DFT results

HSE12s predicts that 4H-elemental silver in P6₃/mmc (-3% [0001] uniaxial strain) has a calculated energy gap of 0.0 eV. When unstrained Ag (Fm-3m) is measured, the band gap is 0 eV (a metal, no gap). HSE06 predicts that Ca₃SnO₅ in I4/mcm has a calculated energy gap of 2.6 eV. HSE06 predicts that Ti₆W₅Rh in Immm has a calculated energy gap of 0.0 eV. DSH predicts that Al₄Te₃O₃ in Cm has a calculated energy gap of 2.6 eV. r²SCAN+rVV10 predicts that CoCu₄In in F4̄3m has a calculated energy gap of 0.0 eV. HSE06 predicts that HfRuI₆ in P3̄1m has a calculated energy gap of 2.2 eV. HSE06 predicts that NaBa₂O₆At in Fm3̄m (-3.6% [001] uniaxial strain) has a calculated energy gap of 2.9 eV. PBEsol predicts that BaBiSeS in R3m (using the CaBiSeS cell parameters) has a calculated energy gap of 0.0 eV.